[PET-OMAD-S (machine-learned potential)] O9 Te1 W2 (space group P-3m1): mean atomic volume = 14.0 Å^3/atom
[rigid-ion Morse (force field)] Al4 Co1 Mg1 O8 (space group F-43m): aggregate compressional wave velocity VP = 8.879 km/s, shear sound speed (polycrystalline) = 4.500 km/s, Debye temperature from elastic constants = 712.0 K
[LDA] TiSi2O6 (space group C222), +2.4% biaxial strain in the (100) plane: mean atomic volume = 15.8 Å^3/atom
[r²SCAN] Mg1 O3 Zn2 (space group Imm2), under 5 GPa: calculated smallest valence-to-conduction band gap at the same k-point = 2.062 eV; vs expt.: Mg1 O3 Zn2 (alloy, P63mc): band gap 3.99 eV (film, optical transmission)
[PBEsol] B1 N3 Sc1 Y1 (space group Imm2): ρ_calc = 4.456 g/cm^3, average nearest-neighbor distance ⟨dNN⟩ = 1.919 Å, lattice parameter a = 3.120 Å, b lattice parameter = 3.757 Å, lattice parameter c = 11.87 Å, mean B-site bond distance (CN = 6) = 2.107 Å
[HSE06@PBE] ordered CsSnBr1.5I1.5 (space group Pmmm), under biaxial strain of +0.75% in the (001) plane: calculated Eg = 1.02 eV; vs expt.: unstrained CsSnBr1.5I1.5 (alloy, Pm-3m): band gap 1.56 eV (diffuse reflectance)
[LDA] Ge1 Si5 (space group C2/m) (remark: doubtful: the gap is so narrow that the bands may be inverted): mh* (harmonic average over directions) = 0.225 m₀
[r²SCAN] Bi1 Sb1 Te3 (space group R3m): mean atomic volume = 33.2 Å^3/atom
[r²SCAN] NbP (space group I41md): Voigt–Reuss–Hill shear modulus = 114.0 GPa, Hill-averaged Young's modulus = 285.4 GPa, elastic stiffness constant C11 = 337.6 GPa, elastic stiffness constant C12 = 146.6 GPa, elastic stiffness constant C13 = 123.3 GPa, elastic stiffness constant C33 = 278.3 GPa; vs expt.: C11 350 GPa (tetragonal non-centrosymmetric, single crystal, 77 K, ultrasound pulse-echo), C33 280 GPa (tetragonal, 1.8 K, ultrasound pulse-echo with density)
[bond-order (force field)] ordered Cd0.5Zn0.5Te (space group R3m), under biaxial strain of -2% in the (0001) plane: lowest optical phonon frequency at Γ (imaginary shown as negative) = 61.22 cm-1
[LAK] Bi3SbS6, sheet (remark: doubtful): valence band maximum below the vacuum level = 6.42 eV
[SevenNet-0 (machine-learned potential)] ordered Ge0.25Si0.75O2 (space group C2/m), under biaxial strain of -1.6% in the (001) plane (remark: without LO-TO splitting): highest optical phonon frequency at Γ = 930 cm-1
[BLYP] Ag1 Au1 Cl3 Cs1 (space group Ama2), under biaxial strain of +1.2% in the (001) plane (remark: doubtful): mh* (harmonic average over directions) = 3.709 m₀
[PBEsol] ordered As0.5Sb0.5Ta0.25Nb0.75Ge (space group I4mm): E_form = -0.42 eV atom⁻¹
[PBE] Fe4 Mn1 Ni2 (space group R-3m) (remark: doubtful): net magnetic moment μ = 1.91 μB per atom
[RPBE] O6 Pb1 Sr1 Ti2 (space group P4/mmm), under biaxial strain of +1.2% in the (001) plane: calculated smallest valence-to-conduction band gap at the same k-point = 1.950 eV
[PBE] B2 Ta1 W1 (space group R-3m), in the TaWC2 lattice: average nearest-neighbor distance ⟨dNN⟩ = 2.204 Å, mean B-site bond distance (CN = 6) = 2.214 Å
[LDA] ordered HgS0.4Se0.4Te0.2 (space group Imm2): mean atomic volume = 27.8 Å^3/atom
[PBE0] Cd2SSe (space group Pmn21), +1.2% shear strain between [100] and [010]: calculated smallest valence-to-conduction band gap at the same k-point = 2.418 eV
[r²SCAN] Rb2NiF5 (space group Cmcm): maximum atom-resolved spin moment = 0.870 Bohr magnetons
[GFN1-xTB (tight binding)] ordered Ge0.125Si0.875 (space group Pm): mean atomic volume = 22.3 Å^3/atom
[PBE] I1 K2 Mn1 P1 (space group Ima2), under biaxial strain of +3% in the (100) plane (remark: not the ground state): mean atomic volume = 35.9 Å^3/atom
[MACE-MPA-0 (machine-learned potential)] Al7 Ni1 Pt2 Ru4 (space group P4mm), under uniaxial strain of +2.4% in the [110] direction, other dimensions fixed: energy relative to the unstrained structure = 7.517 meV/atom, longitudinal stress in uniaxial tension (+) or compression (−) = 7.127 GPa
[PBE] Mg1 O3 Ti1 (space group P4mm): ρ_calc = 3.103 g/cm^3, average nearest-neighbor distance ⟨dNN⟩ = 1.883 Å, lattice parameter a = 3.720 Å, lattice parameter c = 4.648 Å, mean Mg-site bond distance (CN = 4) = 2.055 Å; vs expt.: Mg1 O3 Ti1 (R-3): density 3.85 g/cm³